| Compound | Symmetry | Case | Method | Remark | Result | observed |
|---|---|---|---|---|---|---|
| ZnCdMgO3 | Cm | neutral V_O center (next to 2 Cd, 1 Mg and 1 Zn), 36-atom supercell | HSE06@PBE | - | calculated widest gap near the Fermi level 2.301 eV; calculated gap between filled and empty levels 2.301 eV | - |
| GeBiSbTe4 | R3m | - | MS2 | - | hole mass (harmonic mean over directions) 0.144 m_e | - |
| Ga4InP3As2 | Cm | neutral In_Ga center (site 2 of 4), 30-atom supercell | HSE06@PBE | - | calculated widest gap near the Fermi level 0.863 eV; calculated gap between filled and empty levels 0.863 eV | - |
| Fe8W3Ti | P3m1 | - | DFT (LDA) | - | density of states within about 0.4 eV of the Fermi level 1.369 states/eV per atom | - |
| Hf2SnGeO8 | I-4m2 | - | DFT (PBE) | - | calculated band gap 3.3 eV | - |
| 3R-MoSSe | R3m | sheet, 1 layer | PBE+D3(BJ) | - | hole mass (harmonic mean over directions) 0.669 m_e | - |
| InScYN3 | Imm2 | - | PW91 | - | electron effective mass 0.39 m_e | - |
| BN | P-6m2 | two-dimensional structure, 3L | HSE06@PBE | - | calculated smallest direct gap 5.960 eV | BN (hexagonal (layered), P63/mmc): smallest direct gap = 6.42 eV (film, 300 K, photocurrent excitation spectroscopy) |
| GeSi3 | Pmm2 | In substituting for Si (site 2 of 3), under +1% of biaxial strain in the (100) plane ({110} on the underlying cubic axes), 1 in 24 | DFT (PBEsol) | - | lattice constant a 3.908 Å; lattice constant b 3.917 Å; lattice constant c 5.534 Å; mean distance from the doped site to its 4 nearest neighbours 2.529 Å; change in volume per atom 0.893 % | - |
| Ge2SiC | Pmn21 | (100) surface, film thickness 9.3 Å | r²SCAN+SOC | - | density of states within about 0.2 eV of the Fermi level 0.250 states/eV per atom | - |
| Sb4SSe2Te3 | - | As_Se center (6-fold site) in a sheet, sublattice concentration 1/4 | hybrid DFT (HSE06) | - | calculated widest gap near the Fermi level 0.548 eV; calculated gap between filled and empty levels 0.000 eV | - |
| Al2Ga4As3NP2 | C2 | - | PET-OMAD-S (machine-learned potential) | - | longitudinal speed of sound in a polycrystal 5.585 km/s; transverse speed of sound in a polycrystal 3.129 km/s; elastic Debye temperature 386.0 K | - |
| β-Si3N4 | P63/m | - | HSE03 | - | calculated widest gap near the Fermi level 5.444 eV; calculated gap between filled and empty levels 5.444 eV | Si3N4 (amorphous): band gap = 5.0 eV (approximate value) |
| ZrGe2O6 | C222 | - | B3LYP | - | calculated band gap 5.9 eV | - |
| Mg2PBr | R3m | (11-20) surface, film thickness 16.9 Å | DFT (LDA) | - | calculated band gap 0.7 eV | - |
| Ga2InAlSb4 | Cm | - | PBE+D3(BJ) | - | formation energy -0.1 eV/atom | - |
| MoAs2 | C2/m | (100) surface, film thickness 7.9 Å | DFT (LDA) | - | density of states within about 0.2 eV of the Fermi level 0.666 states/eV per atom | - |
| InBi2SbS2Te4 | - | Pb_Bi center (site 2 of 2) in a sheet, sublattice concentration 1/4 | DFT (r2SCAN) | doubtful | net spin moment of the cell 1 μB | - |
| CuCa2O2Br2 | - | neutral V_Ca center in a sheet, 28-atom supercell | PBE+D4 | doubtful | work function 6.2 eV | - |
| Al2Pt2Co | Imm2 | (010) surface, film thickness 5.6 Å | DFT (PBE) | - | surface energy 1.7 J/m2 | - |
| CdSnTe3 | R3m | (11-20) surface, 8.7 Å film | DFT (PBE) | - | ionization potential 4.8 eV | - |
| MgSiO3 | C2/m | (100) surface, film thickness 18.5 Å | HSE06@PBE | - | calculated smallest direct gap 6.578 eV | bulk MgSiO3 (enstatite, Pbca): band gap = 8.8 eV (300 K, normal-incidence specular reflectance) |
| zinc-blende CdTe | F-43m | - | MACE-MPA-0 (machine-learned potential) | - | longitudinal speed of sound in a polycrystal 3.000 km/s; transverse speed of sound in a polycrystal 1.477 km/s; elastic Debye temperature 148.4 K | longitudinal speed of sound = 3.4 km/s (zincblende, 300 K), transverse speed of sound = 1.7 km/s (zincblende, 300 K), Debye temperature = 160 K (calorimetric, limit T to 0 K) |
| Ga3Al3In2N2As6 | C2 | - | PET-OMAD-S (machine-learned potential) | - | shear modulus (Hill average) 38.80 GPa; Young's modulus (Hill average) 99.52 GPa; highest zone-centre vibration of the computed cell 626.7 cm⁻¹; energy of mixing from InGa3NAs3 and InAl3NAs3 in the Pmm2 structure 1.832 meV/atom | - |